First-principles data

DFT-r2SCAN predicts that Ga2Mn (P4/mmm) has a largest atom-resolved magnetic moment of 3.45 Bohr magnetons, a μ0M of 0.00 T, an unsigned degree of spin polarisation at EF of 0.00 % and an E(lowest non-FM order) − E(FM) of -6 meV per magnetic atom.
DFT-r2SCAN predicts that Ni9U2Nd (R-3m) (remark: 4f moments left out) has a largest atom-resolved magnetic moment of 1.75 Bohr magnetons, a μ0M of 0.00 T, an unsigned degree of spin polarisation at EF of 0.00 % and an E(lowest non-FM order) − E(FM) of -5 meV per magnetic atom.
DFT-r2SCAN predicts that FeN2 (Pnnm) has a largest atom-resolved magnetic moment of 1.83 Bohr magnetons, a μ0M of 0.91 T, an unsigned degree of spin polarisation at EF of 33 % and an E(lowest non-FM order) − E(FM) of 21 meV per magnetic atom.
DFT-r2SCAN predicts that GaZr6C4 (Cmcm) (remark: the magnetic order is undecided) has a largest atom-resolved magnetic moment of 0.05 Bohr magnetons, a μ0M of 0.02 T and an unsigned degree of spin polarisation at EF of 0.00 %.
DFT-r2SCAN predicts that RhMn2Te6 (P21/c) has a largest atom-resolved magnetic moment of 4.28 Bohr magnetons, a μ0M of 0.00 T, an unsigned degree of spin polarisation at EF of 0.00 % and an E(lowest non-FM order) − E(FM) of -45 meV per magnetic atom.
r2SCAN+D4 gives MoTaS4 (Pm) a largest atom-resolved magnetic moment of 0.25 Bohr magnetons, a μ0M of 0.00 T and an E(lowest non-FM order) − E(FM) of -13 meV per magnetic atom.
r2SCAN+rVV10 predicts that CuSr2O3 (Immm) has a largest atom-resolved magnetic moment of 0.46 Bohr magnetons, a μ0M of 0.00 T and an E(lowest non-FM order) − E(FM) of -74 meV per magnetic atom. Measurements on CuSr2O3 (Immm) find an ordered moment of 0.06 μB (orthorhombic chain cuprate, single crystal, for Cu, muon spin rotation and neutron diffraction).
r2SCAN+rVV10 gives Ag8Hg4Sn3MoSe16 (Cm) (remark: the magnetic order is undecided) a largest atom-resolved magnetic moment of 1.19 Bohr magnetons, a μ0M of 0.03 T and an E(lowest non-FM order) − E(FM) of 0.0 meV per magnetic atom.
DFT-r2SCAN gives PtNi5 (Cmmm) a largest atom-resolved magnetic moment of 0.88 Bohr magnetons, a μ0M of 0.72 T, an unsigned degree of spin polarisation at EF of 75 % and an E(lowest non-FM order) − E(FM) of 74 meV per magnetic atom.
r2SCAN+rVV10 gives ZrYSb (I4/mmm) (remark: the magnetic order is undecided) a largest atom-resolved magnetic moment of 0.08 Bohr magnetons, a μ0M of 0.05 T, an unsigned degree of spin polarisation at EF of 21 % and an E(lowest non-FM order) − E(FM) of 0.0 meV per magnetic atom.
r2SCAN+rVV10 gives 1T-NbTe2 (P-3m1) (remark: the magnetic order is undecided) a largest atom-resolved magnetic moment of 0.21 Bohr magnetons, a μ0M of 0.00 T, an unsigned degree of spin polarisation at EF of 0.00 % and an E(lowest non-FM order) − E(FM) of -2 meV per magnetic atom.
DFT-r2SCAN predicts that ZnGdCsTe3 (Cmcm) has a largest atom-resolved magnetic moment of 7.02 Bohr magnetons, a μ0M of 0.00 T and an E(lowest non-FM order) − E(FM) of -2.1 meV per magnetic atom.
r2SCAN0 predicts that Ti7InZn8F48 (R-3) (remark: the magnetic order is undecided) has a largest atom-resolved magnetic moment of 0.09 Bohr magnetons and a μ0M of 0.01 T.
r2SCAN+U predicts that GeVO4 (I41md) has a largest atom-resolved magnetic moment of 0.82 Bohr magnetons, a μ0M of 0.00 T and an E(lowest non-FM order) − E(FM) of -2 meV per magnetic atom.
DFT-r2SCAN gives Pt7Pd (Fm-3m) (remark: the magnetic order is undecided) a largest atom-resolved magnetic moment of 0.23 Bohr magnetons, a μ0M of 0.15 T and an E(lowest non-FM order) − E(FM) of 0.0 meV per magnetic atom.
DFT-HSE06 gives zircon-type CrTmO4 (remark: 4f moments left out) a largest atom-resolved magnetic moment of 0.77 Bohr magnetons, a μ0M of 0.15 T and an E(lowest non-FM order) − E(FM) of 1 meV per magnetic atom.